Q: What does r²SCAN+rVV10 give for Cu2Ge2Te3 in R-3m, No. 166?
A: The magnetic moment per atom is 0.00 μB/atom.

Q: What does r2SCAN give for La2ThFe3Co10Ni2 in C2, No. 5?
A: The magnetic moment per atom is 1.30 μB/atom.

Q: What does r2SCAN give for Ti4FeCoPd3Sn4 in P42mc (remark: the magnetic order is undecided)?
A: The magnetic moment per atom is 0.18 μB/atom.

Task: estimate the r²SCAN+rVV10 result for HfZrSe2 in Pmmn.
Answer: magnetic moment per atom 0.00 μB/atom

Task: estimate the r2SCAN result for TaAu2 in P6/mmm.
Answer: magnetic moment per atom 0.00 μB/atom

Q: What does r2SCAN give for RuCuZn2 in I4/mmm, No. 139?
A: The magnetic moment per atom is 0.00 μB/atom.

Q: What does r²SCAN+U give for ZnSc2CrO6 in C2/c, No. 15?
A: The magnetic moment per atom is 0.20 μB/atom.

Task: estimate the r²SCAN+U+rVV10 result for FeTcF7 in C2221, No. 20.
Answer: magnetic moment per atom 0.00 μB/atom

Q: What does r2SCAN give for Ta2V4InSn in P4/mmm, No. 123?
A: The magnetic moment per atom is 0.00 μB/atom.

Q: What does r2SCAN give for Ti2RuO6 in P21/c, No. 14?
A: The magnetic moment per atom is 0.00 μB/atom.

Task: estimate the r²SCAN+U result for CoFe4F15 in P21/m, No. 11.
Answer: magnetic moment per atom 0.00 μB/atom

Task: estimate the r2SCAN result for La2Sc3Ni5 in P63/mmc, No. 194.
Answer: magnetic moment per atom 0.02 μB/atom

Task: estimate the r2SCAN result for Ni3Al4 in Cmmm.
Answer: magnetic moment per atom 0.00 μB/atom

Task: estimate the r2SCAN result for Au8Bi in P4/nmm, No. 129.
Answer: magnetic moment per atom 0.00 μB/atom

Q: What does r²SCAN+rVV10 give for Ni2ZnAs2 in P63mc, No. 186?
A: The magnetic moment per atom is 0.00 μB/atom.

Q: What does r²SCAN+rVV10 give for strontium metaphosphate in P21, No. 4?
A: The magnetic moment per atom is 0.00 μB/atom.

Task: estimate the PBEsol result for TaNb3Mn8Sn4 in Pm-3m, No. 221.
Answer: magnetic moment per atom 0.24 μB/atom

Task: estimate the r2SCAN result for La3O4F in R-3m, No. 166.
Answer: magnetic moment per atom 0.00 μB/atom

Q: What does r2SCAN give for Sc2MoGa in Fm-3m, No. 225?
A: The magnetic moment per atom is 0.00 μB/atom.

Q: What does r2SCAN give for Hf6V2Ge in P1, No. 1 (remark: the magnetic order is undecided)?
A: The magnetic moment per atom is 0.03 μB/atom.

Q: What does r²SCAN+rVV10 give for BiMoS3 in P3, No. 143?
A: The magnetic moment per atom is 0.00 μB/atom.

Q: What does r²SCAN+rVV10 give for GeV2Se5 in C2/m, No. 12 (remark: the magnetic order is undecided)?
A: The magnetic moment per atom is 0.00 μB/atom.

Q: What does r2SCAN give for Mn7Pd9 in I4/mmm, No. 139?
A: The magnetic moment per atom is 0.28 μB/atom.

Q: What does r2SCAN give for YPdPt6Al4 in I4/mmm, No. 139?
A: The magnetic moment per atom is 0.00 μB/atom.

Task: estimate the HSE06 result for CuFeO2 in Pnma.
Answer: magnetic moment per atom 0.00 μB/atom
As measured, CuFeO2 (delafossite, rhombohedral, R-3m) has a saturation moment per atom of 1.25 μB (powder, in a saturating field, 8 K, pulsed-field magnetization).

Task: estimate the r²SCAN+rVV10 result for Cs10Rb2TiPb5Sn3S4 in P1, No. 1.
Answer: magnetic moment per atom 0.00 μB/atom

Q: What does r2SCAN give for Ca2TiO4 in Pbam, No. 55?
A: The magnetic moment per atom is 0.00 μB/atom.

Q: What does r2SCAN give for FeSi3 in Cmmm, No. 65 (remark: the magnetic order is undecided)?
A: The magnetic moment per atom is 0.00 μB/atom.

Q: What does r2SCAN give for Ti4NbWN6 in Cm, No. 8?
A: The magnetic moment per atom is 0.00 μB/atom.

Q: What does r²SCAN+rVV10 give for NiAuO2(NO3) in P21/c, No. 14?
A: The magnetic moment per atom is 0.00 μB/atom.

Q: What does r²SCANh give for La2TiNbO3N3 in R3, No. 146?
A: The magnetic moment per atom is 0.00 μB/atom.

Q: What does r²SCAN+rVV10 give for VCu3P2 in C2/m, No. 12 (remark: the magnetic order is undecided)?
A: The magnetic moment per atom is 0.01 μB/atom.